Simulation summary

Ta4SeS (space group P4mm), P substituting for S, 1 in 4 by GGA-PBEsol => density of states within about 0.4 eV of the Fermi level 0.480 states/eV per atom
(001)-oriented rock-salt ScN surface, 15.8 Å film by GGA-PBE => surface energy 1.18 J/m2
(110)-oriented CsCl-type RuSi surface, 10.3 Å film by GGA-PBEsol => surface energy 1.93 J/m2
TiVGe2Si2 (space group F222), (110) surface, 6.2 Å film by r²SCAN => work function 4.72 eV
InGa2As2Sb (space group P3m1), Bi_Sb, 1 in 4 by GGA-PBE => density of states within about 0.4 eV of the Fermi level 0.038 states/eV per atom
Y2ScTl9 (space group P-3m1) by GGA-PBEsol => formation energy -0.26 eV/atom
AgMg3, (0001)-oriented slab, about 12 Å thick, with Cd for the outermost Ag by GGA-PBEsol => mean distance to the nearest neighbour 3.006 Å, height between the outermost atoms 10.06 Å, distance from a replaced site to the nearest atom of the rest of the film 3.058 Å
(100)-oriented MgPb surface (space group Pmma), 13.3 Å film by GGA-PBEsol => surface energy 0.47 J/m2
ordered SnSe0.25S1.75 (space group P3m1) by MACE-MPA-0+D3(BJ) (machine-learned potential) => bulk modulus 40 GPa
ordered Mg0.375Zn0.625Te (space group Pmm2), neutral v_Mg (site 2 of 2), 32-atom cell by GGA-PBE (remark: doubtful: the moment doesn't fit the electron count, so bands are partly filled on this k-mesh) => net spin moment of the cell 1.491 μB, largest spin moment on one atom 0.310 μB
TaW3S6Te2 (space group P3m1), Sb substituting for Te (next to 3 Ta), 1 in 6 by GGA-PBE => density of states within about 0.4 eV of the Fermi level 0.178 states/eV per atom
ordered Cd0.4Hg0.6Se0.2Te0.8 (space group Imm2) by GGA-PBEsol => bulk modulus 43 GPa
ordered In0.5Ga0.5S (space group P-6m2), Cd_In, 25% Cd by r2SCAN+D3(BJ) (remark: doubtful) => net spin moment of the cell 0.219 μB, largest spin moment on one atom 0.045 μB
GeSnSiN4 (space group Pm) by GGA-PBE (remark: doubtful) => hole mass (harmonic mean over directions) 1.848 m_e
In3Ga3SbAs5 (space group Cm) by GGA-PBEsol => density 5.513 g/cm³, mean distance to the nearest neighbour 2.512 Å, lattice constant a 7.279 Å, lattice constant b 12.62 Å, lattice constant c 7.298 Å, β of the conventional cell 109.4 °
ordered PbGeS0.5Se0.5Te (space group Pmm2) by rev-vdW-DF2 (remark: doubtful: it includes the strain energy of another functional's geometry) => energy of mixing from Pb4SSeTe2 and Ge4SSeTe2 in the Pmm2 structure 42.38 meV/atom
tetragonal GeS2 (space group I-42d), (110) surface, 7.9 Å film by PBEsol+D3(BJ) => ionization potential 6.61 eV
(001)-oriented cubic VC surface, 14.4 Å film by PET-OMat-S (machine-learned potential) => surface energy 1.00 J/m2 [experiment: VC (Fm-3m): mean surface energy 1.35 J/m²]
AlGaZnO4 (space group R3m), N_O (next to 3 Ga), 25% N by mBJ => net spin moment of the cell 1 μB, largest spin moment on one atom 0.601 μB
Al by LDA => density of states within about 0.2 eV of the Fermi level 0.383 states/eV per atom, mean Fermi velocity 14.91 10⁵ m/s
(0001)-oriented hexagonal diamond Sn surface, 15.1 Å film, hydrogen-capped by LDA (remark: doubtful) => work function 4.44 eV
(100)-oriented TiIrSi2 surface (space group Pmn21), 7.9 Å film by GGA-PBE => mean distance to the nearest neighbour 2.450 Å, distance between the film's outermost nuclei 6.257 Å, shortest distance between two atoms 2.320 Å
Pt3Cu (space group Pmmm) by WC (remark: doubtful: it includes the strain energy of another functional's geometry) => formation energy -0.03 eV/atom
ordered InP0.25As0.5Sb0.25 (space group P3m1), Se_P, 1 in 4 by PET-MAD-S 1.6 (machine-learned potential) => substitution energy -0.46 eV
LaB5C (space group P4mm), neutral v_La, 56-atom cell, from the pure elements by GGA-PBEsol (remark: doubtful: it includes the strain energy of another functional's geometry) => formation energy 2.30 eV
(001)-oriented gamma-TiCu surface, 11.8 Å film by GGA-PBEsol => surface energy 3.00 J/m2
hexagonal LiIO3, N_O, 16.7% N by GGA-PBEsol => lattice constant a 5.399 Å, lattice constant c 4.936 Å, mean distance from the doped site to its 3 nearest neighbours 2.090 Å, change in volume per atom -1.203 %
(001)-oriented W2MoSi6 surface (space group C222), 6.6 Å film by SCAN => work function 4.33 eV
In2GaAlO6 (space group R3), neutral O vacancy (site 1 of 2), 40-atom cell by GGA-PBE => mean outward shift of the defect site's first shell of neighbours -0.028 Å, largest shift of a host atom 0.409 Å
2H-WS2 (space group P63/mmc), sheet, 3 layers by rev-vdW-DF2 => ionization potential 5.43 eV [experiment: WS2 (R3m): ionisation energy 5.74 eV (film, 1 layer)]
Ti4Co3IrSb4 (space group P-43m) by r²SCAN => volume 17.4 Å³/atom
ordered GaTe0.25Se0.5S0.25 (space group P3m1), Ge_Ga (site 1 of 4), 1 in 16 by PBE+D3(BJ) => lattice constant a 3.833 Å, lattice constant c 15.88 Å, mean distance from the doped site to its 4 nearest neighbours 2.551 Å, change in volume per atom 0.634 %